Ag2ZnSiO4 (Pc): calculated and measured properties

Volume. Calculations give 13.1 Å³/atom with HSE12, 13.2 Å³/atom with MACE-MPA-0+D3(BJ) (machine-learned potential), 13.58 Å³/atom with SevenNet-0 (machine-learned potential), 12.79 Å³/atom with r²SCAN+rVV10, 13.19 Å³/atom with hybrid DFT (HSE06), 12.85 Å³/atom with r²SCAN+D3(BJ)-ATM, 12.98 Å³/atom with PET-MAD-S 1.6 (machine-learned potential), 12.81 Å³/atom with PET-OMAD-S (machine-learned potential), 12.81 Å³/atom with WC, 12.98 Å³/atom with DFT (r2SCAN), 12.82 Å³/atom with SG4, 12.79 Å³/atom with DFT (PBEsol), 12.93 Å³/atom with r²SCANh and 13.5 Å³/atom with DFT (PBE). Measurements give 12.98 Å³/atom (diffraction).